DFT results

[DFT-HSE06] Ga3Al3PAs5 (P1), Si substituting for As (site 2 of 5), 1 in 10: theoretical largest gap near EF = 1.532 eV, theoretical energy separation between the highest filled and lowest empty states = 0.000 eV
[DFT-HSE06] AlGaIn3Sb5 (Imm2, #44), neutral antimony vacancy (site 4 of 5), 30-atom supercell: theoretical largest gap near EF = 0.447 eV, theoretical energy separation between the highest filled and lowest empty states = 0.000 eV
[DSH] Na5WNO4 (Cmc21), C substituting for N, 1 in 4 (remark: doubtful): theoretical largest gap near EF = 2.908 eV
[DFT-r2SCAN] Zn2Sr2Sb2O (P6_3/mmc, #194), neutral native strontium interstitial, 42-atom supercell: theoretical largest gap near EF = 0.826 eV, theoretical energy separation between the highest filled and lowest empty states = 0.000 eV
[DFT (LDA)] HMnCl3 (P-1, #2) (remark: not the ground state): theoretical largest gap near EF = 1.227 eV, theoretical energy separation between the highest filled and lowest empty states = 1.227 eV
[r2SCAN0] CaLa2Se4 (P2/m), neutral Ca-on-La antisite (site 1 of 2), 28-atom cell: theoretical largest gap near EF = 2.659 eV, theoretical energy separation between the highest filled and lowest empty states = 0.000 eV
[HSE06+D3(BJ)] Hf4S3Se4Te (Pm, #6), neutral interstitial lithium atom, 24-atom supercell: theoretical largest gap near EF = 0.463 eV, theoretical energy separation between the highest filled and lowest empty states = 0.000 eV
[DD-r2SCANH] chalcopyrite MgGeP2, arsenic substitutional on phosphorus, 1 out of 16: theoretical largest gap near EF = 2.255 eV, theoretical energy separation between the highest filled and lowest empty states = 2.255 eV; vs experiment: undoped MgGeP2 (sphalerite, F-43m): band gap = 2.0 eV
[MN15-L] 2H-SiC (P63mc), V substituting for Si, 1 in 18: theoretical largest gap near EF = 1.349 eV, theoretical energy separation between the highest filled and lowest empty states = 0.000 eV; vs experiment: undoped SiC (2H, P63mc): band gap = 3.3 eV (298 K, indirect, approximate)
[DFT-r2SCAN] tetragonal VLaO4 (I4_1/amd, #141), titanium substitutional on vanadium, 1 out of 6: theoretical largest gap near EF = 3.339 eV, theoretical energy separation between the highest filled and lowest empty states = 0.000 eV; vs experiment: VLaO4 (P21/c): optical gap = 3.4 eV (roughly, from a Tauc plot that assumes an indirect gap, at room temperature, by diffuse reflectance, on a polycrystal)
[r2SCAN50] Ca3STe2 (P-3m1, #164), neutral interstitial oxygen atom, 24-atom supercell: theoretical largest gap near EF = 4.023 eV, theoretical energy separation between the highest filled and lowest empty states = 4.023 eV
[DFT-HSE06] AlInBP3 (P3m1, #156), germanium substitutional on phosphorus (next to 1 B), 1 out of 27: theoretical largest gap near EF = 0.904 eV, theoretical energy separation between the highest filled and lowest empty states = 0.000 eV
[DFT-r2SCAN] InGa2Al5P8 (Pm): theoretical largest gap near EF = 1.862 eV, theoretical energy separation between the highest filled and lowest empty states = 1.862 eV
[DFT-HSE06] Hg4CdSe3Te2 (Cm, #8), neutral mercury vacancy (site 1 of 4), 30-atom supercell: theoretical largest gap near EF = 0.412 eV, theoretical energy separation between the highest filled and lowest empty states = 0.000 eV
[HSE06@PBE] ZnCdMg2Te4 (Cm, #8), neutral cadmium antisite on the zinc site, 32-atom supercell: theoretical largest gap near EF = 2.169 eV, theoretical energy separation between the highest filled and lowest empty states = 2.169 eV
[MS-PBEl] Ca3SrO4 (Pm-3m, #221), lutetium substitutional on strontium, 1 out of 4 (remark: doubtful: the moment doesn't fit the electron count, so bands are partly filled on this k-mesh): theoretical largest gap near EF = 3.858 eV, theoretical energy separation between the highest filled and lowest empty states = 0.000 eV